Simulation summary

Compound & Space group & System & Theory & Remark & Volume [Å³ per atom] & lab value \\
\hline
rhombohedral bismuth telluride (Bi₂Te₃) & R-3m & (0001) plane strained biaxially by -0.8% & PET-OMAD-S+D3(BJ) (machine-learned potential) & - & 31.3 & unstrained Bi2Te3 (R-3m): volume 33.95 Å³/atom (diffraction) \\
monoclinic ZrTiWSi₆ (zirconium titanium tungsten silicide) & P2 & - & PBEsol & - & 14.4 & - \\
InCoVF6 & P42nm & - & PBE+U & - & 14.2 & - \\
hexagonal AlBNP & P-6m2 & - & LDA & - & 15.1 & - \\
orthorhombic Mn-Cu compound MnCu₃ & Cmmm & - & PBEsol & not the ground state & 11.9 & - \\
Y3TlZnP4 & P-43m & +0.8% biaxial strain in the (001) plane & WC & - & 29.4 & - \\
monoclinic GeSi₂N₄ & Cc & -1% uniaxial strain parallel to [001] & PBEsol & - & 10.1 & - \\
rhombohedral Cu₆P₃As & R-3m & - & PBEsol & - & 15.5 & - \\
orthorhombic ScGaTa₂O₈ (scandium gallium tantalum oxide) & Imm2 & at 2.5 GPa & PBE & - & 11.6 & - \\
rhombohedral Na₂NbSbO₆ & R-3 & - & SevenNet-0 (machine-learned potential) & - & 12.2 & - \\
YScAlN3 & C2/m & - & PBE & - & 11.8 & - \\
TiO2 & P42/nmc & - & PW91 & - & 10.2 & TiO2 (P42/mnm): volume 10.39 Å³/atom (diffraction) \\
orthorhombic TiWSi₄ (titanium tungsten silicide) & F222 & - & PBEsol & - & 13.6 & - \\
YSc2In2N5 & Immm & +0.8% biaxial strain in the (001) plane & PBE & - & 13.0 & - \\
cubic cobalt aluminide (CoAl) & P2₁3 & +0.5% uniaxial strain parallel to [001] & PBE & - & 12.0 & - \\
SrRuO3 & I4/mcm & +0.75% uniaxial strain along [100] & PBEsol & - & 11.9 & unstrained SrRuO3 (Pnma): volume 12.08 Å³/atom (diffraction) \\
cubic Sr₂NbGaO₆ (strontium niobium gallium oxide) & Fm-3m & - & MACE-MPA-0 (machine-learned potential) & - & 12.8 & - \\
orthorhombic Mo₂Se₃Te & Imm2 & - & PET-MAD-S 1.6+D3(BJ) (machine-learned potential) & - & 21.9 & - \\
B2 AlRu & - & - & r2SCAN & - & 13.3 & volume 13.39 Å³/atom (diffraction) \\
tetragonal RbBa₄Sb₃O & I4/mcm & (001) plane strained biaxially by +1% & SevenNet-0 (machine-learned potential) & - & 38.9 & - \\
CdZnSSe & Pmm2 & +2% biaxial strain in the (010) plane & SevenNet-l3i5 (machine-learned potential) & - & 25.4 & - \\
hexagonal Cd₃B₂Ge₃C₂ & P-6m2 & at 6 GPa & SevenNet-l3i5 (machine-learned potential) & - & 14.8 & - \\
gamma-germanium nitride & - & - & revPBE & - & 10.4 & - \\
GaAl2P3 & I-4m2 & - & PBEsol & - & 20.4 & - \\
NbMo2 & P-3m1 & +1.2% biaxial strain in the (0001) plane & PBEsol & - & 16.1 & - \\
rhombohedral ScAl₃O₆ (scandium aluminum oxide) & R-3 & - & SevenNet-0 (machine-learned potential) & - & 9.5 & - \\
LT-TiPtGe & - & - & PET-MAD-S 1.6+D3(BJ) (machine-learned potential) & - & 17.3 & - \\
trigonal MoWSe₄ (molybdenum tungsten selenide) & P-3m1 & - & PBE+D3(BJ) & - & 19.8 & - \\
AgBiTa4O12 & P-1 & - & PBE & - & 17.2 & - \\
TaNb3S8 & P2/m & - & SevenNet-0 (machine-learned potential) & - & 20.9 & - \\
CoNi2Si6 & I4/mmm & at 6 GPa & PBEsol & - & 12.3 & - \\
tetragonal CsMn₂P₂ (cesium manganese phosphide) & I4/mmm & (110) plane strained biaxially by -1.5% & PBE & - & 21.0 & unstrained CsMn2P2 (I4/mmm): volume 23.87 Å³/atom (diffraction) \\